Cu7Sn (space group Fm-3m, no. 225), neutral Cu-on-Sn antisite defect (CuSn), periodic cell with 32 atoms by AM05 → near-Fermi-level density of states (DOS, window half-width ≈ 0.4 eV) 0.286 states/eV per atom
Tl3NbO4 (space group Imm2, no. 44), Hg incorporated on the Tl sublattice (HgTl) (3-fold site), substituted fraction x = 1/12 by r2SCAN → length of lattice vector a 6.175 Å, unit-cell edge length b 8.412 Å, cell length c 6.535 Å, average bond length at the dopant site (3 nearest neighbors) 2.505 Å, change in cell volume per atom -0.934 %
CsRbTeSe (space group P3m1, no. 156), neutral interstitial Te (Te_i), 36-atom supercell, elemental reference states by MS1 (remark: doubtful: it includes the strain energy of another functional's geometry) → formation energy E_f 1.19 eV
Hf2CoNiSi4 (space group Pm, no. 6) by PBEsol → volume per atom 13.6 Å³ per atom
Nb3W6Ta2Mo (space group Immm, no. 71) by HISS → near-Fermi-level density of states (DOS, window half-width ≈ 0.4 eV) 0.544 states/eV per atom, enthalpy of mixing ΔH_mix from the Immm end members NbW2Mo and NbW2Ta 0.083 meV/atom
Y2AuAg3 (space group P4mm) by PBEsol → volume per atom 20.4 Å³ per atom
Sn2TeS6 (space group P-31m, no. 162) by rVV10 → K_0 34 GPa
ZrTa5Mo6 (space group C2/m, no. 12), neutral Mo vacancy defect (VMo) (14-fold site), periodic cell with 24 atoms by optB88-vdW → near-Fermi-level density of states (DOS, window half-width ≈ 0.4 eV) 0.963 states/eV per atom
Ag2GeS3 (space group Cmc2_1, no. 36), B incorporated on the Ge sublattice (BGe), substituted fraction x = 1/6 by vdW-DF3-opt2 → calculated largest energy gap near the Fermi level 0.517 eV, calculated HOMO-LUMO gap 0.000 eV [lab value: undoped Ag2GeS3 (Cmc21): band gap 1.98 eV (optical absorption edge)]
Zr4Co7Ge6 (space group Im-3m, no. 229), neutral Co vacancy defect (VCo) (4-fold site), 34-atom supercell, elemental reference states by LDA (remark: doubtful: it includes the strain energy of another functional's geometry) → formation energy E_f 1.92 eV
MgLa2Sn9 (space group P4/mmm, no. 123), Pb incorporated on the Sn sublattice (PbSn) (site 3 of 4), substituted fraction x = 1/18 by PBEsol → near-Fermi-level density of states (DOS, window half-width ≈ 0.4 eV) 0.505 states/eV per atom
Sr4Pd4Au4As4BiSb3 (space group I4mm, no. 107) by PBEsol → heat of formation -0.64 eV per atom